Computed values

| crystal | symmetry | case | functional | remark | result | lab value |
|---|---|---|---|---|---|---|
| CaTlI3 | P21/m | two-dimensional crystal, 4 monolayers | HSE06 | - | mean electron mass 0.76 m_e | - |
| HfCu2 | P6/mmm | (11-20) surface, t_film = 6.3 Å | HSE03 | - | density of states within about 0.2 eV of the Fermi level 0.830 states/eV per atom | - |
| SrCo2Ga2 | I4/mmm | neutral vacant gallium site (VGa), pure-element reservoirs, 25-atom supercell | r2SCAN | - | defect formation energy 1.14 eV | - |
| LaRuIrP2 | P4/nmm | - | PET-OMAD-S (machine-learned potential) | - | bulk modulus 155 GPa | - |
| Ba2HgSbBi | Cmc21 | - | r2SCAN | - | lattice constant a 4.988 Å; lattice constant b 18.69 Å; lattice constant c 8.402 Å; density 6.834 g/cm³; mean distance to the nearest neighbour 3.215 Å; shortest distance between two atoms 3.003 Å | - |
| Cs2SrZn2Se4 | C2/m | (010) surface, 4.2 Å film | r2SCAN | - | ionization energy 4.46 eV | - |
| Ta3W3Mo | R3m | - | HSEsol | - | density of states within about 0.2 eV of the Fermi level 0.549 states/eV per atom | - |
| BaSrMgSi2O7 | P21 | - | vdW-DF-C09 | doubtful: it includes the strain energy of another functional's geometry | energy of mixing from Ba2MgSi2O7 and Sr2MgSi2O7 in the P-421m structure 0.449 meV/atom | - |
| ScNi2In | Fm-3m | Hf substituting for Sc, 1 in 8 | r2SCAN | - | lattice constant a 6.224 Å; mean distance from the doped site to its 8 nearest neighbours 2.662 Å; change in volume per atom 0.083 % | - |
| rhombohedral LaGaO3 | R-3c | tungsten-on-gallium substitution (WGa), on 1 of 8 sublattice sites | r2SCAN+D3(BJ) | - | net spin moment of the cell 3 μB; largest spin moment on one atom 1.475 μB | - |
| Zr2O | P-3m1 | - | r2SCAN | - | energy of formation -1.92 eV/atom | - |
| Ca4H2F2Br3Cl | Fmm2 | - | SevenNet-0+D3(BJ) (machine-learned potential) | doubtful: it relaxed to a cell whose proportions differ from the given one's by over 8% | bulk modulus 34 GPa | - |
| SrCa2Ga2 | I4/mmm | barium-on-strontium substitution (BaSr), on 1 of 5 sublattice sites | SOGGA | doubtful: it includes the strain energy of another functional's geometry | substitution energy -0.02 eV | - |
| CuC2NH2Br | P-1 | - | HSE06+D3 | - | lattice constant a 3.919 Å; lattice constant b 6.916 Å; lattice constant c 7.797 Å; density 3.124 g/cm³; mean distance to the nearest neighbour 1.453 Å; mean spacing of the layers 5.917 Å | a = 3.901, b = 6.928, c = 7.731 Å (120 K, X-ray diffraction, on the paper's own axes) |
| ZnAl3 | - | (110) film, about 8 Å thick ({100} on the underlying cubic axes) | PBEsol | - | work function 4.47 eV | - |
| W4ReMo3Sn4 | Amm2 | - | PBEsol | - | bulk modulus 169 GPa | - |
| Gd2CuPtAl8Ge4 | C2/m | - | HISS | doubtful: it includes the strain energy of another functional's geometry | energy of mixing from GdPtAl4Ge2 and GdCuAl4Ge2 in the R-3m structure -5.324 meV/atom | - |
| Y4CuZn2Ga | R-3m | (11-20) surface, 4.9 Å film | PBEsol | - | surface energy 1.19 J/m2 | - |
| NbCo3 | P3m1 | neutral vacant cobalt site (VCo) (site 5 of 5), 36-atom supercell | PBEsol | not the ground state | mean outward shift of the defect site's first shell of neighbours 0.005 Å; largest shift of a host atom 0.102 Å | - |
| ordered Cd0.2Hg0.8Se0.3S0.1Te0.6 | Pm | - | r2SCAN | - | density 7.265 g/cm³; mean distance to the nearest neighbour 2.732 Å; lattice constant a 7.819 Å; lattice constant b 4.537 Å; lattice constant c 18.63 Å; β of the conventional cell 97.87 ° | - |
| delta-Ni2Al3 | - | bismuth substituting for aluminum (6-fold site), 1 out of 18 | PBEsol | - | substitution energy 2.48 eV | - |
| Zn3V2O8 | Cmce | Pb substituting for V, 1 in 4 | PBEsol | doubtful: the moment doesn't fit the electron count, so bands are partly filled on this k-mesh | net spin moment of the cell 0.533 μB; largest spin moment on one atom 0.122 μB | - |
| Ta5Fe | P4/mmm | (101) surface, t_film = 12.1 Å | AM05 | - | work function 3.19 eV | - |
| lacunar spinel V4GeSe8 | - | (001) surface, t_film = 15.1 Å | BLYP | - | work function 4.50 eV | - |